When GaBAsP [R3m] (+1.5% uniaxial strain along [1-100]) is calculated with r2SCAN+rVV10, the unit-cell parameter a is 3.647 Å, the lattice parameter c is 17.85 Å, the calculated density is 4.558 g/cc, the avg. NN distance r_NN is 2.095 Å, the smallest first-neighbour distance of arsenic is 2.191 Å and the longest As–neighbour distance in the first coordination sphere is 2.431 Å.

We ran PBEsol on AlB3As4 [P-43m] ((001) biaxial strain, ε = -1.5%) and found that its directionally averaged hole effective mass (harmonic mean) is 0.224 m_e, its strain-induced change in total energy is 5.429 meV atom⁻¹ and its mean biaxial stress (tension positive) is -3.521 GPa.

We ran PET-MAD-S 1.6 (machine-learned potential) on TiVZn6 [P4/mmm] and found that its bulk modulus K is 107 GPa.

We ran r2SCAN on In3NSb2 [P3m1] and found that its calculated bandgap energy is 0.00 eV.

We ran PBE on VNbO4 [Pmma] (uniaxial strain ε = +1.5% along [010]) and found that its density of electronic states g(E) within roughly 0.4 eV on either side of the Fermi level is 0.414 states/eV per atom, its spin polarization around the Fermi energy is 51.69 %, its largest on-site spin moment is 1.073 μB, its strain-induced change in total energy is 2.215 meV atom⁻¹ and its uniaxial stress (tension positive) is 2.558 GPa.

We ran rSCAN on a 2D form of MoSeTe (+1.5% in-plane uniaxial strain perpendicular to the shortest lattice vector) (remark: doubtful) and found that its directionally averaged hole effective mass (harmonic mean) is 0.737 m_e.

When CuAu-type InGaP2 is calculated with PBE+D3(BJ) (remark: without LO-TO splitting), the highest optical phonon frequency at Γ is 339 cm-1. When InGaP2 (alloy, F-43m) is measured, the highest zone-centre phonon is 372 cm⁻¹ (infrared transmission).

We ran PBE on manganese metagermanate ilmenite (uniaxial strain ε = -2% along [0001]) and found that its largest on-site spin moment is 4.762 μB. Experimentally, unstrained MnGeO3 (R-3) has an ordered moment of 4.6 μB (for Mn, 4.2 K, time-of-flight neutron powder diffraction).

When Li2Co3TaO8 [R-3m] (-1% uniaxial strain along [0001]) is calculated with PBEsol, the mean transverse strain ε_trans is 0.252 %.

When cubic double perovskite cesium silver indium bromide is calculated with PBEsol, the cell volume per atom is 32.5 Å³ per atom.

When MgZnAl4O8 [F-43m] is calculated with PBE+U, the calculated bandgap energy is 4.70 eV.

We ran PBE+D3(BJ) on Al4SbP3 [P-43m] and found that its bulk modulus K is 76 GPa.

We ran r2SCAN on stannite Cu2HgGeS4 ((001) biaxial strain, ε = -2%) and found that its (001) out-of-plane strain is 2.653 %.

When FeNiZnSn [P4mm] is calculated with rSCAN, the net magnetization is 0.68 Bohr magnetons per atom.

We ran optB88-vdW on TaNbCN [Cm] (uniaxial strain ε = +2.4% along [100]) and found that its density of electronic states g(E) within roughly 0.2 eV on either side of the Fermi level is 0.530 states/eV per atom, its ⟨v_F⟩ is 3.307 10⁵ m/s, its strain-induced change in total energy is 7.927 meV atom⁻¹ and its uniaxial stress (tension positive) is 9.197 GPa.

When CsKAgBiBr6 [F-43m] is calculated with PBEsol, the cell volume per atom is 34.7 Å³ per atom.

When Mg3Zn2S5 [Immm] (-3% uniaxial strain along [010], other dimensions held) is calculated with PBEsol, the electron effective mass m* is 0.30 m_e.

When ReNBr [P-6m2] is calculated with r2SCAN (remark: doubtful: it includes the strain energy of another functional's geometry), the formation energy is 0.60 eV/atom.

We ran vdW-DF on ScB7N8 [Imm2] (remark: doubtful) and found that its density of electronic states g(E) within roughly 0.4 eV on either side of the Fermi level is 0.087 states/eV per atom.

We ran PBEsol on CdZnSSe [P3m1] and found that its softest optical mode frequency at q = 0 (negative if unstable) is 27.05 cm-1.

When RbO3Cl [R3m] (uniaxial strain ε = +1.6% along [1-100]) is calculated with GW (G₀W₀@PBE), the calculated bandgap energy is 8.47 eV.

When δ′-niobium mononitride [P63/mmc] (uniaxial strain ε = +2% along [0001]) is calculated with MACE-MPA-0 (machine-learned potential), the cell volume per atom is 10.9 Å³ per atom. In the lab, unstrained NbN (P63/mmc) shows a volume of 10.55 Å³/atom (diffraction).

When Ta3CrVC5 [R3m] is calculated with PET-OMat-S (machine-learned potential) (remark: without LO-TO splitting), the highest optical phonon frequency at Γ is 655 cm-1.

We ran LDA on cubic perovskite PbSnO3 [Pm-3m] and found that its calculated minimum direct band gap is 2.793 eV. When PbSnO3 (Fd-3m) is measured, the band gap is 2.8 eV (powder, UV-vis diffuse reflectance).